First-principles data

VPd₂Ag (Fmmm) by PBEsol -> volume 14.6 Å³ per atom
CoGe₂ (Fm-3m) by PBEsol -> volume 14.5 Å³ per atom
HfTi2SiO8 (Cmm2), at 6 GPa by HSE06 -> volume 10.0 Å³ per atom
cubic perovskite KZnF₃ by PBEsol -> volume 13.3 Å³ per atom [experiment: volume 13.29 Å³/atom (diffraction)]
ordered Mg₀.₂₅Cd₀.₇₅O (P-43m) by LDA -> volume 14.4 Å³ per atom
ordered PdNi₂Zn₀.₅Cd₂.₅ (I4/mmm), P = 6 GPa by r2SCAN-L -> volume 14.7 Å³ per atom
KAg₂SbSe₄ (I-42m) by PET-OMat-S (machine-learned potential) -> volume 30.3 Å³ per atom
BaCoRhGe₂ (I-4m2) by SevenNet-l3i5 (machine-learned potential) -> volume 21.1 Å³ per atom